Simulation summary

HSE06 gives a (11-20)-oriented GaAlSe₃ surface in R3c (6.4 Å slab) (remark: doubtful: the cells may differ in a second way, such as a distortion that only some of them made, so their differences needn't come from the stated change) a conduction band minimum below the vacuum level of 4.6 eV.
HSEsol predicts that a (001)-oriented B-Ta₂O₅ surface in C2/c (10.7 Å slab) has a calculated lowest direct band-gap energy E_dir of 4.371 eV. Measurements on bulk Ta2O5 (Amm2) find a band gap of 4.0 eV (powder, diffuse reflectance).
r²SCAN predicts that a (101) thin film of VCu₂ (~10 Å thick ({331} of the parent cubic lattice), outermost Cu replaced by Au) (remark: doubtful) has a work function Φ of 4.8 eV.
PET-OMat-S (machine-learned potential) gives CoCuAu2In2 in C2/m an atomic volume of 19 Å3/atom.
HSE06 predicts that the (010) surface of TiMo3 in P21/m (8.8 Å film) has a work function Φ of 4.6 eV.
HSE06 predicts that a bismuth-on-tin substitution (site 2 of 4) in SnGe₂ in Pmm2 (sublattice concentration 1/8) (remark: doubtful: it includes the strain energy of another functional's geometry) has a ΔE_sub of 0.9 eV.
PBEsol predicts that Ag₂CuAl in P4mm has a lowest q = 0 optical phonon frequency ν_opt (minus sign if imaginary) of 103.9 cm^-1.
r²SCAN+rVV10 predicts that a copper-on-tin substitution in 2H-SnS₂ (sublattice concentration 1/9) has a calculated widest band gap in the vicinity of the Fermi level of 0.790 eV and a calculated highest occupied to lowest unoccupied eigenvalue gap of 0.000 eV. Measurements on SnS2 (P-3m1) find a band gap of 2.1 eV (n-type).
HSE06 gives an arsenic-on-phosphorus substitution (site 1 of 2) in alpha-P₃N₅ in C2/c (sublattice concentration 1/12) a calculated widest band gap in the vicinity of the Fermi level of 4.998 eV and a calculated highest occupied to lowest unoccupied eigenvalue gap of 4.998 eV. In the lab, P3N5 (amorphous) shows an optical gap of 5.1 eV (film, approximate value).
LDA gives HfP2O6F2 in P-3m1 (remark: doubtful: it includes the strain energy of another functional's geometry) a ΔHf of -3.1 eV atom⁻¹.
PBEsol+D3(BJ) gives a neutral oxygen-site vacancy (3-fold site) in Al₂O₃ in Cm (30-atom host supercell, O-rich regime) (remark: doubtful: it includes the strain energy of another functional's geometry) an E_form of 6.7 eV.
PBEsol predicts that the (11-20) surface of RbNiInCl6 in P312 (6.3 Å film) has a total magnetic moment per atom of 0.2 μB/atom.
HSE12s gives the (10-11) surface of BaZn2Sb2 in P-3m1 (10.5 Å film) a calculated band-gap energy of 0.8 eV.
MACE-MPA-0 (machine-learned potential) gives Na substituting for Sb in Cu3SbS4 in Pmn21 (1 in 4) a ΔE_sub of -0.3 eV.
rev-vdW-DF2 predicts that Ta substituting for Nb (next to 13 Nb and 1 Pd) in Nb2Pd in P4/nmm (1 in 16) (remark: doubtful: it includes the strain energy of another functional's geometry) has a ΔE_sub of 0.0 eV.
PBEsol predicts that GdIr₂Si₂ in I4/mmm (remark: not the ground state) has a density of states within about 0.4 eV of the Fermi energy of 0.386 states/eV per atom, a spin polarization P close to the Fermi level of -11.64 % and a maximum atom-resolved spin moment of 6.985 Bohr magnetons.